In the lab, Cs2AgBiCl6 (Fm-3m) shows a volume of 31.43 Å³/atom (293 K, diffraction). Within PET-MAD-S 1.6+D3(BJ) (machine-learned potential), tetragonal caesium silver bismuth chloride (space group No. 123) (P4/mmm configuration, 33% heteroatomic pairs) is found to have a volume per atom of 31.9 A^3/atom.
Within r²SCAN, orthorhombic Ta₄IrZn₃ (space group No. 47) (remark: without LO-TO splitting) is found to have a highest phonon wavenumber at q = 0 (without LO–TO splitting) of 227 cm^-1.
Mn6C2O (space group P42/mnm) was studied in MACE-MPA-0 (machine-learned potential), where its volume per atom equals 14.1 A^3/atom.
Within GGA-PBEsol, orthorhombic Ce₂FeGe₄ (space group No. 38) ([100] axis strained uniaxially by +2%) is found to have a volume per atom of 19.7 A^3/atom.
Within BEEF-vdW, cubic Cu₃IrCd₈ (space group No. 221) is found to have a bulk modulus B_0 of 50 GPa.
Within rigid-ion Morse (force field), Mg2SiO4 (space group P-3m1) (-1.5% uniaxial strain along [1-100]) is found to have a total energy per atom referenced to zero strain of 0.845 meV atom⁻¹ and an axial stress under uniaxial loading (tensile positive) of -1.732 GPa.
NaCu2VS4 (space group P-42m) was studied in vdW-DF3-opt1, where its hole conductivity effective mass (directional harmonic mean) equals 0.793 m_0.
monoclinic GaAl₂P₃ (space group No. 9) ([100] axis strained uniaxially by +2%) was studied in r²SCAN, where its volume per atom equals 20.6 A^3/atom.